Computed values

At the HSE06@PBE level, zinc-blende BP [F-43m] shows a calculated direct gap Eg,dir of 4.298 eV. Measurements on BP (F-43m) find a smallest direct gap of 4.25 eV (film, photo- and electroreflectance).
According to GFN1-xTB (tight binding), 2H-WSe2 (+3% shear strain between [1-100] and [0001]) has a calculated direct gap Eg,dir of 1.968 eV. In experiments on WSe2 (P63/mmc), the smallest direct gap is 1.69 eV (as the energy of the A exciton, extrapolated to 0 K, by reflectance contrast spectroscopy, on a flake 20 nm thick).
At the HSEsol level, ordered Sc0.5In0.5N [#156] (-2% biaxial strain in the (0001) plane) shows a calculated direct gap Eg,dir of 2.465 eV.
At the HSE03 level, Hf2ZrO6 [#164] (on the lattice of Hf2TiO6) shows a calculated direct gap Eg,dir of 5.279 eV.
At the DFT-HSE06 level, Na3ScI6 [#225] (at 6 GPa) shows a calculated direct gap Eg,dir of 3.026 eV.
At the DFT-PBE level, ordered GaTe0.5Se0.5 [#160] shows a calculated direct gap Eg,dir of 0.293 eV. Experimentally, GaTe0.5Se0.5 (alloy, monoclinic, C2/m) has a band gap of 1.8 eV (nanostructure, photoluminescence).
At the DFT-HSE06 level, ordered Mg0.5Zn0.5S [#123] shows a calculated direct gap Eg,dir of 1.932 eV.
According to HSE06@PBE, Ba3Sn2As4 [P21/c] has a calculated direct gap Eg,dir of 1.271 eV.